| Formula | Symmetry | Case | Theory | Volume [Å^3/atom] | experiment |
|---|---|---|---|---|---|
| monoclinic CBr3F3Ge | C2/m, No. 12 | P = 2 GPa | r²SCAN+rVV10 | 21 | - |
| post-perovskite diiron trioxide | Cmcm, No. 63 | -2.4% equibiaxial strain in (010) | r²SCAN | 9 | unstrained Fe2O3 (R-3c): volume = 10.06 Å³/atom (diffraction) |
| orthorhombic K2BaIrO5 | Immm, No. 71 | P = 8 GPa | CHGNet 0.3.0 (machine-learned potential) | 15 | - |
| cubic carbon ditelluride | Pa-3, No. 205 | - | SCAN+rVV10 | 35 | - |